Calculated properties

When Ba₂SrNa (space group F4̄3m) is calculated with DFT-PBEsol, the enthalpy of formation is 0.08 eV per atom. When CsRbCd2P2 (space group P4mm) is calculated with DFT-HSE06 (remark: doubtful: it includes the strain energy of another functional's geometry), the enthalpy of formation is -0.37 eV per atom. When columbite magnesium niobate is calculated with r2SCAN+D3(BJ) (remark: doubtful: it includes the strain energy of another functional's geometry), the enthalpy of formation is -3.01 eV per atom. As measured, it has a formation enthalpy of -2576 kJ/mol, or -2.966 eV/atom (powder, DSC heat of reaction of MgO with Nb2O5). We ran PET-OMAD-S (machine-learned potential) on GaAlAsN (space group P3m1) and found that its enthalpy of formation is -0.27 eV per atom.